Computed values

According to optB88-vdW, Ruddlesden-Popper K3Zn2F7 (+1.6% (100) biaxial strain) has a volume per atom of 15.2 A^3/atom. In the lab, unstrained K3Zn2F7 (I4/mmm) shows a volume of 14.54 Å³/atom (diffraction).

According to SCAN, K2ScBiTe4 (space group P2/m) has a volume per atom of 34.6 A^3/atom.

At the HSE level, Ba2LaTaO6 (space group C2/m) shows a volume per atom of 16.1 A^3/atom.

According to MACE-MPA-0 (machine-learned potential), Ta2AlCo5 (space group C222) (+2.4% uniaxial strain along [100]) has a volume per atom of 12.8 A^3/atom.

According to r²SCAN, TaNi5 (space group C2/m) has a volume per atom of 11.5 A^3/atom.

At the GGA-PBEsol level, NbRhCo4 (space group F-43m) shows a volume per atom of 12.0 A^3/atom.

According to optPBE-vdW, La3LuO6 (space group P3m1) has a volume per atom of 15.8 A^3/atom.

According to PET-MAD-S 1.6+D3(BJ) (machine-learned potential), AlTe (space group R3m) (at 4 GPa) has a volume per atom of 27.8 A^3/atom.

At the r²SCAN level, MgCd3Te4 (space group Pmm2) shows a volume per atom of 34.9 A^3/atom.

According to GGA-PBEsol, alpha-CaF2 (ε_[110] = +2%, uniaxial) has a volume per atom of 13.4 A^3/atom. In the lab, unstrained CaF2 (Fm-3m) shows a volume of 13.59 Å³/atom (diffraction).

At the DFT-LDA level, Sn2STe (space group R-3m) (at 2 GPa) shows a volume per atom of 25.7 A^3/atom.

At the HSE level, In4GaP3Sb2 (space group R3m) shows a volume per atom of 28.2 A^3/atom.